First-principles data

[GGA-PBEsol] Nb5CN4 (R-3m, no. 166), pressurized to 3 GPa: average volume per atom = 10.5 Å³ per atom
[PET-OMAD-S (machine-learned potential)] Ba2InTe4 (P21/m, no. 11), (001) biaxial strain, ε = +3%: average volume per atom = 37.7 Å³ per atom
[GGA-PBEsol] Pt3Ni (P4/mmm): average volume per atom = 14.0 Å³ per atom
[MS1] MoN (F-43m): average volume per atom = 12.4 Å³ per atom; vs experimental value: MoN (P63mc): volume 10.01 Å³/atom (diffraction)
[MACE-MPA-0 (machine-learned potential)] InGa6Sb5As2 (R3m, no. 160): average volume per atom = 28.9 Å³ per atom
[r²SCAN] MnP-type WP, -0.75% strain applied along the [010] axis: average volume per atom = 14.5 Å³ per atom; vs experimental value: unstrained WP (Pnma): volume 14.39 Å³/atom (diffraction)
[SevenNet-0 (machine-learned potential)] CaPdNi (Imma, no. 74): average volume per atom = 17.3 Å³ per atom
[PET-OMat-S (machine-learned potential)] Sm2YMn4Sn4 (Immm, no. 71): average volume per atom = 22.5 Å³ per atom